Computed values

compound	space group	system	functional	remark	result	experiment
monoclinic Cd3HgSeTe3	Cm	-	PET-OMAD-S+D3(BJ) (machine-learned potential)	-	formation energy -0.2 eV per atom	-
orthorhombic CoFeB2	Pmc2_1	-	mBEEF	doubtful: it includes the strain energy of another functional's geometry	formation energy -0.3 eV per atom	-
rhombohedral MnCu2Pt2	R-3m	on the lattice of Pt2Cu2Al	WC	-	calculated band gap 0.0 eV	-
tetragonal CdCs2F4	I4/mmm	-	GGA-PBEsol	-	formation energy -2.5 eV per atom	-
trigonal Ga2B4As3Sb3	P3m1	-	GGA-PBEsol	-	volume 19 Å³ per atom	-
monoclinic VGaO4	C2/m	-	r2SCAN meta-GGA	-	density 4.502 g/cm³; mean distance to the nearest neighbour 1.780 Å; lattice constant a 12.06 Å; lattice constant b 3.627 Å; lattice constant c 6.529 Å; β of the conventional cell 107.5 °	-
tetragonal NiPtFe6	P4/mmm	P4/mmm order with 33% unlike pairs	GGA-PBEsol	-	volume 12 Å³ per atom	-
AgZnAlSe3	Cm	Cm order with 71% unlike pairs	DSH	-	calculated band gap 2.1 eV	-
orthorhombic WNb2ReSe8	Pmm2	-	r2SCAN+D3(BJ)	-	volume 21 Å³ per atom	-
Zr3Nb3Ir2	Pmm2	-	r2SCAN meta-GGA	-	formation energy -0.5 eV per atom	-
tetragonal Co3Ti5	P4/mmm	at 9 GPa	r2SCAN meta-GGA	-	volume 13 Å³ per atom	-
monoclinic AuAgLa4Si4	Cm	-	GGA-PBEsol	-	formation energy -0.7 eV per atom	-
monoclinic C28H20N2O2S2	P2_1/c	at 1 GPa	rVV10	-	volume 9 Å³ per atom	C28H20N2O2S2 (P21/c) at ambient pressure: volume = 10.08 Å³/atom (123 K, diffraction)
rhombohedral ZnCo4Si3	R3	-1.6% biaxial strain in the (0001) plane	SevenNet-l3i5 (machine-learned potential)	-	volume 11 Å³ per atom	-
trigonal SiC	P3m1	+2% uniaxial strain along [1-100], other dimensions held	GGA-PBEsol	-	onset of strong absorption (10 per μm) 4.469 eV; reflectance at 589 nm 23.19 %; refractive index at 589 nm 2.857; extinction coefficient at 589 nm 0.000; refractive index at 193 nm 4.065; extinction coefficient at 193 nm 2.390	unstrained SiC (α, wurtzite, P63mc): refractive index = 2.65 (300 K)
orthorhombic Rh5Ta3	Cmmm	-1.2% biaxial strain in the (010) plane	PET-OMat-S (machine-learned potential)	-	volume 15 Å³ per atom	-